Calculated properties

Q: What does rSCAN give for Heusler SnFe2Ti?
A: The average volume per atom is 13.4 Å^3/atom.
In the lab, it shows a volume of 13.96 Å³/atom (diffraction).

Task: estimate the PET-OMAD-S (machine-learned potential) result for B3 beryllium selenide.
Answer: polycrystalline shear modulus in the Voigt-Reuss-Hill approximation 51.24 GPa, Young's modulus (Voigt–Reuss–Hill average) 125.4 GPa, C11 124.1 GPa, C12 51.63 GPa, C44 64.61 GPa and Poisson's ratio (Hill) 0.224

Q: What does GGA-PBEsol give for orthorhombic Zn2CdO3 [Imm2] (+1% biaxial strain in the (001) plane)?
A: The E(ε) − E(0) is 0.600 meV/atom and the direction-averaged in-plane stress σ_ip (positive for tension) is 0.715 GPa.

Q: What does optB88-vdW give for orthorhombic TiZrSn2O6 [Pmm2] (remark: doubtful)?
A: The orientationally averaged effective hole mass (harmonic average) is 0.557 m₀.

Task: estimate the GGA-PBEsol result for orthorhombic Au7Pd [Cmmm] (-3% uniaxial strain along [100], other dimensions held).
Answer: average nearest-neighbor distance 2.786 Å, minimum first-shell coordination distance d_min of Au 2.769 Å and d_max from Au to its first coordination shell 2.900 Å

Task: estimate the GFN1-xTB (tight binding) result for monoclinic GeSi11 [Cm] (+2.4% biaxial strain in the (001) plane).
Answer: average volume per atom 22.8 Å^3/atom

Task: estimate the rSCAN result for Au3Bi2 [P-3m1] (remark: doubtful: it includes the strain energy of another functional's geometry).
Answer: E_f 0.08 eV/atom

Q: What does r²SCAN give for rhombohedral AlLuSc2O6 [R3]?
A: The computed electronic band gap is 5.02 eV.